DFT results

Q: What does r2SCAN meta-GGA give for Ca2TiO4 in I4/mmm?
A: The pressure coefficient of the band gap dE_g/dP is 10.2 meV/GPa, the calculated V(dE_g/dV) is -1.57 eV, the calculated dE_g^dir/d ln V is -1.31 eV and the bulk modulus (K) is 155 GPa.

Q: What does r2SCAN+rVV10 give for C12H8CdN2O5 in P-1?
A: The pressure coefficient of the band gap dE_g/dP is -80.4 meV/GPa, the calculated V(dE_g/dV) is 2.16 eV, the calculated dE_g^dir/d ln V is 2.19 eV and the bulk modulus (K) is 26.9 GPa.

Task: estimate the r2SCAN meta-GGA result for LiNO3 in R-3c.
Answer: pressure coefficient of the band gap dE_g/dP 11.8 meV/GPa, calculated V(dE_g/dV) -0.53 eV, calculated dE_g^dir/d ln V -0.34 eV and bulk modulus (K) 45.3 GPa
Experiment gives it a bulk modulus of 40 GPa.

Q: What does r2SCAN+rVV10 give for NH4Zn(NH3)PO4 in P2_1/c?
A: The pressure coefficient of the band gap dE_g/dP is 113 meV/GPa, the calculated V(dE_g/dV) is -4.03 eV, the calculated dE_g^dir/d ln V is -3.81 eV and the bulk modulus (K) is 35.8 GPa.

Q: What does r2SCAN+U give for Al9CrO12(BO3)2 in P1?
A: The pressure coefficient of the band gap dE_g/dP is 24.0 meV/GPa, the calculated V(dE_g/dV) is -4.10 eV, the calculated dE_g^dir/d ln V is -4.09 eV, the logarithmic volume derivative of the magnetic moment is 0.10 and the bulk modulus (K) is 171 GPa.

Task: estimate the r2SCAN meta-GGA result for KWO2F3 in Imma.
Answer: pressure coefficient of the band gap dE_g/dP 4.5 meV/GPa, calculated V(dE_g/dV) -0.12 eV, calculated dE_g^dir/d ln V -0.09 eV and bulk modulus (K) 25.7 GPa

Task: estimate the r2SCAN meta-GGA result for SrTiSi2O7 in Cmcm.
Answer: pressure coefficient of the band gap dE_g/dP 12.4 meV/GPa, calculated V(dE_g/dV) -1.22 eV, calculated dE_g^dir/d ln V -1.36 eV and bulk modulus (K) 98.4 GPa

Q: What does r2SCAN meta-GGA give for Lu2MnS4 in Fd-3m?
A: The pressure coefficient of the band gap dE_g/dP is -49.4 meV/GPa, the calculated V(dE_g/dV) is 3.51 eV, the calculated dE_g^dir/d ln V is 3.51 eV, the logarithmic volume derivative of the magnetic moment is 0.06 and the bulk modulus (K) is 71.0 GPa.

Q: What does r2SCAN+rVV10 give for Sr3TeS2 in Immm?
A: The pressure coefficient of the band gap dE_g/dP is -55.3 meV/GPa, the calculated V(dE_g/dV) is 2.56 eV, the calculated dE_g^dir/d ln V is 2.04 eV and the bulk modulus (K) is 46.2 GPa.

Task: estimate the r2SCAN+rVV10 result for C4H12AlN in P2_1/c.
Answer: pressure coefficient of the band gap dE_g/dP -67.1 meV/GPa, calculated V(dE_g/dV) 0.56 eV, calculated dE_g^dir/d ln V 0.51 eV and bulk modulus (K) 8.3 GPa

Task: estimate the r2SCAN+rVV10 result for C11H10O3N2S in Cm.
Answer: pressure coefficient of the band gap dE_g/dP -52.8 meV/GPa, calculated V(dE_g/dV) 0.75 eV, calculated dE_g^dir/d ln V 0.78 eV and bulk modulus (K) 14.2 GPa

Q: What does r2SCAN+U give for Fe5O7 in Cm?
A: The pressure coefficient of the band gap dE_g/dP is -23.3 meV/GPa, the calculated V(dE_g/dV) is 4.46 eV, the calculated dE_g^dir/d ln V is 2.51 eV, the logarithmic volume derivative of the magnetic moment is 0.12 and the bulk modulus (K) is 191 GPa.

Task: estimate the r2SCAN+U result for Mn5VO8 in C2/m.
Answer: pressure coefficient of the band gap dE_g/dP -3.2 meV/GPa, calculated V(dE_g/dV) 0.40 eV, calculated dE_g^dir/d ln V 0.92 eV, logarithmic volume derivative of the magnetic moment 0.13 and bulk modulus (K) 128 GPa

Q: What does r2SCAN+rVV10 give for LaAuS2 in Pnnm?
A: The pressure coefficient of the band gap dE_g/dP is -66.9 meV/GPa, the calculated V(dE_g/dV) is 3.54 eV, the calculated dE_g^dir/d ln V is 2.84 eV and the bulk modulus (K) is 53.0 GPa.

Task: estimate the r2SCAN meta-GGA result for BiAuOTe in P4/nmm.
Answer: pressure coefficient of the band gap dE_g/dP 56.1 meV/GPa, calculated V(dE_g/dV) -4.34 eV, calculated dE_g^dir/d ln V -4.92 eV and bulk modulus (K) 77.5 GPa

Task: estimate the r2SCAN+rVV10 result for C2S2Cl4 in P2_1/c.
Answer: pressure coefficient of the band gap dE_g/dP -53.5 meV/GPa, calculated V(dE_g/dV) 0.60 eV, calculated dE_g^dir/d ln V 0.84 eV and bulk modulus (K) 11.2 GPa

Q: What does r2SCAN meta-GGA give for Sr2PtZrO6 in Fm-3m?
A: The pressure coefficient of the band gap dE_g/dP is 26.8 meV/GPa, the calculated V(dE_g/dV) is -4.84 eV, the calculated dE_g^dir/d ln V is -4.85 eV and the bulk modulus (K) is 181 GPa.

Q: What does r2SCAN+rVV10 give for GaBr3 in P2_1/c?
A: The pressure coefficient of the band gap dE_g/dP is -106 meV/GPa, the calculated V(dE_g/dV) is 1.04 eV, the calculated dE_g^dir/d ln V is 1.11 eV and the bulk modulus (K) is 9.8 GPa.

Q: What does r2SCAN meta-GGA give for La2NiGaSe5 in Cmc2_1?
A: The pressure coefficient of the band gap dE_g/dP is 1.4 meV/GPa, the calculated V(dE_g/dV) is -0.07 eV, the logarithmic volume derivative of the magnetic moment is 0.52 and the bulk modulus (K) is 49.4 GPa.

Task: estimate the r2SCAN+rVV10 result for CsSb in P2_12_12_1.
Answer: pressure coefficient of the band gap dE_g/dP 35.0 meV/GPa, calculated V(dE_g/dV) -0.49 eV, calculated dE_g^dir/d ln V -0.49 eV and bulk modulus (K) 14.0 GPa

Task: estimate the r2SCAN+rVV10 result for TlSb3F18 in P-3.
Answer: pressure coefficient of the band gap dE_g/dP 87.2 meV/GPa, calculated V(dE_g/dV) -1.86 eV, calculated dE_g^dir/d ln V -1.92 eV and bulk modulus (K) 21.3 GPa

Task: estimate the r2SCAN meta-GGA result for PdP2 in C2/c.
Answer: pressure coefficient of the band gap dE_g/dP -24.6 meV/GPa, calculated V(dE_g/dV) 2.63 eV, calculated dE_g^dir/d ln V 3.85 eV and bulk modulus (K) 107 GPa

Q: What does r2SCAN+rVV10 give for SiAsS3 in C2/m?
A: The pressure coefficient of the band gap dE_g/dP is 60.6 meV/GPa, the calculated V(dE_g/dV) is -1.06 eV, the calculated dE_g^dir/d ln V is -0.94 eV and the bulk modulus (K) is 17.5 GPa.

Task: estimate the r2SCAN meta-GGA result for LaPdCrO6 in P-31c.
Answer: pressure coefficient of the band gap dE_g/dP -3.2 meV/GPa, calculated V(dE_g/dV) 0.47 eV, calculated dE_g^dir/d ln V 0.57 eV, logarithmic volume derivative of the magnetic moment 0.69 and bulk modulus (K) 145 GPa

Q: What does r2SCAN meta-GGA give for GdCuOSe in P4/nmm?
A: The pressure coefficient of the band gap dE_g/dP is 57.2 meV/GPa, the calculated V(dE_g/dV) is -4.98 eV, the calculated dE_g^dir/d ln V is -4.98 eV, the logarithmic volume derivative of the magnetic moment is 0.01 and the bulk modulus (K) is 86.9 GPa.

Q: What does r2SCAN+rVV10 give for Cs5AgO2Se in P4/mmm?
A: The pressure coefficient of the band gap dE_g/dP is -20.3 meV/GPa, the calculated V(dE_g/dV) is 0.46 eV, the calculated dE_g^dir/d ln V is -0.56 eV and the bulk modulus (K) is 22.6 GPa.

Task: estimate the r2SCAN+rVV10 result for C2H8AsNO3 in P2_1.
Answer: pressure coefficient of the band gap dE_g/dP -2.1 meV/GPa, calculated V(dE_g/dV) 0.04 eV, calculated dE_g^dir/d ln V 0.04 eV and bulk modulus (K) 19.1 GPa

Task: estimate the r2SCAN meta-GGA result for BaAsF5 in P-1.
Answer: pressure coefficient of the band gap dE_g/dP 16.9 meV/GPa, calculated V(dE_g/dV) -0.54 eV, calculated dE_g^dir/d ln V 0.08 eV and bulk modulus (K) 32.0 GPa

Task: estimate the r2SCAN meta-GGA result for alpha-AlF3 in R-3c.
Answer: pressure coefficient of the band gap dE_g/dP 159 meV/GPa, calculated V(dE_g/dV) -6.11 eV, calculated dE_g^dir/d ln V -6.11 eV and bulk modulus (K) 38.5 GPa
Measurements on it find a bulk modulus of 53.06 GPa (powder, 295 K, diamond-anvil X-ray diffraction).

Task: estimate the r2SCAN+rVV10 result for TlGaSe2 in I4/mcm.
Answer: pressure coefficient of the band gap dE_g/dP -76.5 meV/GPa, calculated V(dE_g/dV) 2.62 eV, calculated dE_g^dir/d ln V 2.62 eV and bulk modulus (K) 34.3 GPa

Q: What does r2SCAN+U give for BaVF4 in Cmcm?
A: The pressure coefficient of the band gap dE_g/dP is 118 meV/GPa, the calculated V(dE_g/dV) is -5.12 eV, the calculated dE_g^dir/d ln V is -5.44 eV, the logarithmic volume derivative of the magnetic moment is 0.02 and the bulk modulus (K) is 43.3 GPa.

Task: estimate the r2SCAN+rVV10 result for Ba2PCl in R-3m.
Answer: pressure coefficient of the band gap dE_g/dP -82.2 meV/GPa, calculated V(dE_g/dV) 2.57 eV, calculated dE_g^dir/d ln V 2.57 eV and bulk modulus (K) 31.2 GPa